TaNi5 intermetallic [Cmmm, no. 65], (1 0 0) face, 9.0 Å film
functional: DFT (r2SCAN)
surface formation energy: 2.71 J m-2

Ti3Sn intermetallic [I4/mmm, no. 139], vanadium substitutional on Ti (site 1 of 2), 1 in 27
functional: hybrid DFT (HSE06)
remark: doubtful: the cells may be in different spin or electronic states, so their differences needn't come from the stated change
energy of substitution: -2.00 eV

Zr3Co2Cu3 intermetallic [P-62m, no. 189], (10-10) face, 11.3 Å film
functional: DFT (r2SCAN)
nearest-neighbor distance averaged over all atoms: 2.532 Å
slab thickness between the outermost nuclei: 9.892 Å
min. internuclear distance: 2.470 Å

CdNa2Se4Si [I-4, no. 82], vanadium substitutional on Si, 1 in 4
functional: TASK
calculated electronic gap between occupied and empty levels: 0.535 eV

AgZn4 intermetallic [Immm, no. 71], (0 0 1) face, 6.8 Å film
functional: DFT-PBEsol
work function: 4.34 eV

ordered In0.5Ga0.375Al0.125As [Pm, no. 6], neutral V(In) (site 3 of 4), 32-atom cell, from the pure elements
functional: DFT-PBEsol
remark: doubtful
defect formation enthalpy ΔHf: 3.21 eV

BaSrRhGe (barium strontium rhodium germanide) [R3m, no. 160], Hf(Sr), 1 in 7
functional: DFT (r2SCAN)
lattice parameter a: 4.347 Å
lattice constant c: 25.65 Å
average nearest-neighbor distance at the 6-coordinate dopant site: 2.746 Å
volume change per atom: -0.732 %

Pt7Ag5 [Pmm2], Zn substituting for Pt (site 1 of 5), 1 in 21
functional: r²SCAN+SOC
electronic density of states near the Fermi level (within about 0.4 eV): 0.615 states/eV per atom

zircon-type LuO4V [I41/amd, no. 141], Ta(Lu), 1 in 6
functional: hybrid DFT (HSE06)
calculated maximum gap around the Fermi energy: 1.958 eV
calculated electronic gap between occupied and empty levels: 1.826 eV
total spin moment per cell: 2 Bohr magnetons
maximum local spin moment: 0.677 Bohr magnetons
experiment: undoped LuO4V (I41/amd): band gap 3.87 eV (luminescence excitation spectra)

MgSc3Ir2 intermetallic, slab cut parallel to the (110) plane, about 9 Å thick (on the ordered crystal's own axes), with Rh for the outermost Ir
functional: DFT-PBEsol
nearest-neighbor distance averaged over all atoms: 2.716 Å
height difference Δz between the highest and lowest atoms: 6.870 Å
distance from a substituted site to the nearest host atom in the film: 2.598 Å

CoFe6MnNi2Pd2 [Pm, no. 6]
functional: hybrid DFT (HSE06)
remark: doubtful: it includes the strain energy of another functional's geometry
ΔHf: -0.02 eV atom⁻¹

AgCdS4TlZn [I-4, no. 82]
functional: SOGGA
conduction-band effective mass: 0.05 m0

ordered In0.8Al0.2Sb [F222, no. 22]
functional: hybrid DFT (HSE06)
calculated maximum gap around the Fermi energy: 0.616 eV
calculated electronic gap between occupied and empty levels: 0.616 eV

Sr2Zn4AlGe3 (strontium zinc aluminum germanide) [P-4m2, no. 115], neutral V(Zn) (site 1 of 3), 30-atom cell
functional: DFT (r2SCAN)
average outward relaxation of the first-neighbor shell around the defect: -0.022 Å
greatest distance moved by any host atom: 0.097 Å

C15 Co2Nb [Fd-3m, no. 227], Cr(Co), 1 in 16
functional: DFT-PBEsol
electronic density of states near the Fermi level (within about 0.4 eV): 1.457 states/eV per atom

Ag3Se2TaTe2 [Cmm2, no. 35], neutral Se(Ag) (site 1 of 2), 32-atom cell
functional: Hartree-Fock
total spin moment per cell: 1 Bohr magnetons
maximum local spin moment: 0.352 Bohr magnetons